Computed values

- Y4Ga2N (space group I4/mmm, no. 139): DFT (PBEsol) enthalpy of formation -0.9 eV/atom
- AgCd2AlTe4 (space group I-42m, no. 121), at 3 GPa: r2SCAN+D3(BJ)-ATM mean high-frequency relative permittivity 7.512, directionally averaged long-wavelength refractive index 2.741
- Cu2ZnGeSe4 (space group I-4): HSE06 hybrid DFT enthalpy of formation -0.5 eV/atom
- PtIrAl2 (space group I-4m2): DFT-LDA (remark: doubtful: it includes the strain energy of another functional's geometry) enthalpy of formation -0.8 eV/atom
- 3R-MoSSe (space group R3m), -1.5% biaxial strain in the (0001) plane: PBEsol+DMFT calculated band gap 0.9 eV; vs measured: MoSSe (P3m1): optical gap 1.78 eV (film, 1 layer, 0 K, photoluminescence of the neutral exciton)
- W2IrPt (space group P4/mmm, no. 123): TPSS DOS near E_F (about ±0.2 eV) 0.507 states/eV per atom, ⟨v_F⟩ 5.432 10⁵ m/s
- MoZr2C3 (space group P3m1): WC DOS near E_F (about ±0.2 eV) 0.628 states/eV per atom
- LaFClI (space group R3m, no. 160), -1.5% biaxial strain in the (0001) plane: r2SCAN+D3(BJ) volume 27 Å³ per atom
- double perovskite barium zinc tungstate: r2SCANh calculated band gap 4.3 eV
- W2Mo2S7Se (space group P3m1, no. 156), +1.5% biaxial strain in the (0001) plane: HSE06+D3(BJ) frequency of the lowest Γ-point optical mode (negative values denote imaginary frequencies) 23.18 cm⁻¹
- tin carbide (SnC) (space group P6_3mc, no. 186): PBEsol on HSE06 bands+SOC electron mobility averaged over all directions at 300 K 7069 cm²/(V s), basal-plane electron mobility at 300 K 6991 cm²/(V s), electron mobility parallel to c at 300 K 7224 cm²/(V s), isotropically averaged hole mobility (T = 300 K) 216.9 cm²/(V s), μ_h,ab (300 K) 228.4 cm²/(V s), hole mobility along the c axis at 300 K 193.9 cm²/(V s)
- Nb3CuAu2Zn6 (space group Cmmm, no. 65): HSE06 hybrid DFT DOS near E_F (about ±0.4 eV) 0.328 states/eV per atom